Benchmark for SmV2O6(IO3) (Pbcm)

Volume
- measured: 13.73 Å³/atom (100 K, diffraction)
- calculated, DFT-r2SCAN: 13.81 Å³/atom